First-principles data

crystal & space group & case & functional & remark & volume [Å³/atom] & observed \\
\hline
BiNbO$_4$ & C2/c, No. 15 & +1.5% biaxial strain in the (010) plane & DFT-r2SCAN & - & 13.4 & unstrained BiNbO4 (P-1): volume 13.55 Å³/atom (diffraction) \\
Zr$_3$GeN & Cmcm, No. 63 & - & DFT (LDA) & - & 16.1 & - \\
Li2AlGaTe4 & Pc & - & GAM & - & 32.3 & - \\
MnZnF$_4$ & P$\bar{1}$, No. 2 & - & DFT-PBEsol & not the ground state & 12.1 & - \\
C$_8$H$_8$I$_4$ & P2$_1$/c, No. 14 & +1% uniaxial strain along [010] & HSE06+D3(BJ) & - & 14.9 & - \\
CN & Pnnm, No. 58 & - & DFT-HSE06 & - & 6.1 & - \\
Ba$_2$Fe$_3$O$_5$ & Cmmm, No. 65 & - & DFT-PBEsol & - & 14.5 & - \\
W$_2$V$_2$S$_5$Te$_3$ & Pm, No. 6 & -1.5% biaxial strain in the (100) plane & rev-vdW-DF2 & - & 20.2 & - \\